optB88-vdW gives Sn$_3$CdSeTe$_3$ (space group Pmmm) a density of electronic states g(E) within roughly 0.4 eV on either side of the Fermi level of 0.178 states/eV per atom.
GGA-PBEsol predicts that CdHg3Te4 (space group P-43m) has a highest zone-center phonon frequency of the computed cell of 144.0 1/cm and a mixing enthalpy with respect to F$\bar{4}$3m HgTe and F$\bar{4}$3m CdTe of 3.265 meV per atom.
When In2O3 (R-3c) is measured, the volume is 12.61 Å³/atom (diffraction). GGA-PBEsol gives corundum-type In$_2$O$_3$ (space group R$\bar{3}$c) an atomic volume of 13 Å^3/atom.
Measurements on ZnGeP2 (I-42d) find an electron affinity of 3.58 eV. LDA gives chalcopyrite ZnGeP$_2$(110) surface (space group I$\bar{4}$2d) (film thickness 5.8 Å) an electron affinity (EA) of 5.4 eV.
GGA-PBEsol predicts that the (10-10) surface of Sc2Al (space group P63/mmc) (12.6 Å film) has an E$_{surf}$ of 1.6 J/m^2.
r²SCAN gives a neutral vacant Si site ($\mathrm{Va_{Si}}$) in Ge$_3$Si$_3$N$_8$ (space group P31c) (28-atom simulation cell) a mean radial displacement of the defect's first coordination shell (positive outward) of 0.118 angstrom and a maximum host-atom displacement Δr$_{max}$ of 0.313 angstrom.
GLLB-SC gives a sheet of HfSSe (space group C2/m) (3 ML) a calculated VBM–CBM gap of 1.2 eV.
LDA predicts that Ge$_3$C(11$\bar{2}$0) surface (space group P3m1) (film thickness 3.6 Å) has a valence band maximum below the vacuum level of 4.8 eV.
PET-OMat-S (machine-learned potential) predicts that Fe$_4$Pt$_3$Pd (space group Cmmm) has a formation energy of -0.2 eV atom⁻¹.
PET-OMat-S (machine-learned potential) gives zinc-blende NbN(110) surface (film thickness 16.8 Å) an E$_{surf}$ of 0.3 J/m^2.
GGA-PBEsol predicts that the (100) surface of rammelsbergite (NiAs$_2$) (film thickness 11.7 Å) (remark: doubtful: it includes the strain energy of another functional's geometry) has an E$_{surf}$ of 1.5 J/m^2.
Measurements on undoped InGaP2 (CuPt-ordered, R3m) find a band gap of 1.8 eV (298 K, approximate, spontaneously ordered sample). GGA-PBEsol gives a Ti atom occupying an In lattice site ($\mathrm{Ti_{In}}$) in CuPt-ordered InGaP$_2$ (space group R3m) (1-in-7 replacement) a calculated largest energy gap near the Fermi level of 1.045 eV and a calculated HOMO-LUMO energy gap ΔE$_{HL}$ of 0.000 eV.
r²SCAN gives VMo$_2$GeSi$_5$(010) surface (space group Cm) (film thickness 6.8 Å) (remark: doubtful) an E$_{vac}$ − E$_F$ of 4.2 eV.
Experimentally, bulk Si (diamond, Fd-3m) has a band gap of 1.11 eV (298 K). HSE gives the (001) surface of diamond cubic Si (space group Fd-3m) (12.3 Å film, hydrogen-capped) a calculated VBM–CBM gap of 1.8 eV.
GGA-PBEsol predicts that CoNi(001) surface (space group Fd$\bar{3}$m) (film thickness 6.9 Å) has an E$_{surf}$ of 2.8 J/m^2.
GGA-PBE predicts that HfZrO$_4$(001) surface (space group P2$_1$) (film thickness 10.5 Å) has an electron affinity (EA) of 1.4 eV.
vdW-DF-cx gives a Hf atom occupying an Y lattice site ($\mathrm{Hf_{Y}}$) in YRu$_3$B$_2$ (space group P6/mmm) (1-in-6 replacement) (remark: doubtful: it includes the strain energy of another functional's geometry) a substitutional energy of 0.2 eV.
GGA-PBEsol gives Pb$_3$S$_2$Se (space group P$\bar{3}$m1) (remark: doubtful: the gap is so narrow that the bands may be inverted) a hole eff. mass (directional harmonic avg.) of 0.092 m_e.
r²SCAN predicts that Pd4Pt2Si3 (space group Amm2) has a density of electronic states g(E) within roughly 0.4 eV on either side of the Fermi level of 0.188 states/eV per atom.
GGA-PBE gives a (110) film of InSb (around 9 angstroms thick, outermost antimony swapped out for bismuth) an electron affinity (EA) of 3.7 eV.
GGA-PBEsol gives FeCoB$_2$(010) surface (space group Pmc2$_1$) (film thickness 3.9 Å) an average nearest-neighbour interatomic distance of 1.861 angstrom, a film thickness t from the outermost nuclear positions of 2.784 angstrom and a smallest interatomic separation of 1.690 angstrom.
SevenNet-0 (machine-learned potential) predicts that TiNiGeSi (space group Pmn21) (remark: without LO-TO splitting) has a highest phonon wavenumber at q = 0 (without LO–TO splitting) of 342 1/cm.
PET-OMat-S (machine-learned potential) predicts that a Ga atom occupying a Si lattice site ($\mathrm{Ga_{Si}}$) in SiO$_2$ (space group R32) (1-in-9 replacement) has a substitutional energy of 5.2 eV.
GGA-PBEsol gives a neutral Mg-on-Zn antisite ($\mathrm{Mg_{Zn}}$) (site 2 of 2) in MgCd$_3$Zn$_4$O$_8$ (space group P3m1) (32-atom simulation cell, with respect to the elemental phases) a ΔE$_f$ of -2.5 eV.
When MoSSe (P3m1) is measured, the optical gap is 1.78 eV (film, 1 layer, 0 K, photoluminescence of the neutral exciton). HSE06@PBE predicts that MoSSe (space group Cm) has a calculated VBM–CBM gap of 1.2 eV.
GFN1-xTB (tight binding) gives Si2CGe (space group R3m) a density of electronic states g(E) within roughly 0.4 eV on either side of the Fermi level of 0.172 states/eV per atom.
PET-OMat-S (machine-learned potential) predicts that TaNbN2 (space group P-6m2) has a stiffness matrix element C44 of 194.0 GPa.
r²SCAN predicts that CdZnSeTe (space group Cm) has a lattice constant a of 22.58 angstrom, a length of lattice vector b of 4.319 angstrom, a lattice parameter c of 7.493 angstrom and a β angle of the conventional unit cell of 109.4 deg.
MACE-MPA-0 (machine-learned potential) predicts that MgCdZn6O8 (space group Cm) has a shear modulus (VRH average) of 34.70 GPa, a modulus of elasticity (Hill average) of 94.78 GPa, a highest zone-center phonon frequency of the computed cell of 517.5 1/cm, a mixing enthalpy with respect to Pm CdZn$_3$O$_4$ and Pm MgZn$_3$O$_4$ of 2.895 meV per atom, a ν$_{VRH}$ of 0.365 and a polycrystalline longitudinal elastic wave velocity v$_l$ of 5.561 km s⁻¹.
GGA-PBEsol predicts that a neutral Pb-on-Si antisite (site 1 of 2) in PbSiC2 (space group P3m1) (32-atom cell) has a mean radial displacement of the defect's first coordination shell (positive outward) of 0.237 angstrom and a maximum host-atom displacement Δr$_{max}$ of 0.302 angstrom.
r²SCAN+rVV10 gives alpha-Ge(001) surface (10.0 Å layer with hydrogen surface passivation) a calculated E$_g$^dir of 1.476 eV.
In the lab, MgTe (F-43m) shows a = 6.42 Å (zincblende). In the lab, MgTe (wurtzite, P63mc) shows a density of 3.85 g/cm³. GGA-PBE gives MgTe (space group F$\bar{4}$3m) a lattice constant a of 6.507 angstrom, a density of 3.662 g/cm³, an average nearest-neighbour interatomic distance of 2.818 angstrom and a mean Te–neighbor distance (4 nearest neighbors) of 2.818 angstrom.